Calculated properties

PdCu2Be6 in I41/amd
functional: r2SCAN+rVV10
formation energy: -0.2 eV per atom

Sr3CaHfO6 in R-3c
functional: an estimate of Ce³⁺'s light (PBEsol ΔSCF and a learned potential's force constants)
Ce(III) luminescence Stokes shift (est.): 0.25 eV
estimated FWHM of each of the two Ce³⁺ emission bands at 300 K: 202 meV

Na3LiP4O12 in C2
functional: HSE06
theoretical minimum vertical gap between the valence and conduction bands: 7.40 eV

NaCaAlTeO6 (01-15) surface in R3
functional: r2SCAN
remark: may be polar
E_surf: 1.4 J m⁻²

Ga2O3 in Pbcn
functional: r2SCAN
ρ: 6.63 g cm⁻³
E_hull (compound itself excluded from the hull): 77 meV/atom
E_coh: 4.85 eV per atom
observed: Ga2O3 (C2/m): cohesive energy 4.94 eV per atom (heats of formation); Ga2O3 (α, R-3c): density 6.48 g/cm³ (293 K)

Cu3GaAl8O15 in P1
functional: r2SCAN, without spin-orbit coupling, over all directions
m_e*: 0.63 m₀

Sc5N4 in R-3m
functional: r2SCAN
modulus of elasticity in shear: 89 GPa
Young's modulus: 223 GPa

NaCu15ZnBe7Si8Te32 in P1
functional: r2SCANh
ρ: 5.49 g cm⁻³
E_hull (compound itself excluded from the hull): 34 meV/atom